Calculated properties

* MnAlBO5 (Pnnm, orthorhombic): r²SCAN+U E_form -2.5 eV/atom
* W2SiO6 (Fddd, orthorhombic): r2SCAN E_form -2.2 eV/atom
* Cr2RuS5 (P-1, triclinic): r²SCAN+rVV10 E_form -0.9 eV/atom
* CaRuO5 (P21/c): r2SCAN E_form -1.5 eV/atom
* Te2S (Fdd2): r²SCAN+rVV10 E_form 0.1 eV/atom
* La2Sc3Ni5 (Cmcm): r2SCAN E_form -0.3 eV/atom
* Ca2Cu2Te3 (P-1, triclinic), nonmagnetic calculation: r2SCAN E_form -1.1 eV/atom
* Cu4MgO3 (P-4m2, tetragonal): r2SCAN E_form -1.0 eV/atom
* BaCo4N2 (P1): r2SCAN E_form -0.1 eV/atom
* ZrMn2GaGe (I4mm, tetragonal): r2SCAN E_form -0.4 eV/atom
* ZnGaSi2P4 (R-3m, rhombohedral): r²SCAN+rVV10 E_form 0.0 eV/atom
* paramelaconite (Cu4O3): r²SCAN+U+rVV10 E_form -0.7 eV/atom
* MnFe2 (Cmcm): r2SCAN E_form 0.2 eV/atom
* HfZnP (P3m1): r²SCAN+rVV10 E_form -0.9 eV/atom
* VN (P6_3/mmc, hexagonal), nonmagnetic calculation: r2SCAN E_form -1.2 eV/atom; vs experiment: VN (Fm-3m): formation enthalpy -217.1 kJ/mol (combustion calorimetry)
* BiPd2ZrS6 (P-3m1, trigonal): r²SCAN+rVV10 E_form -0.7 eV/atom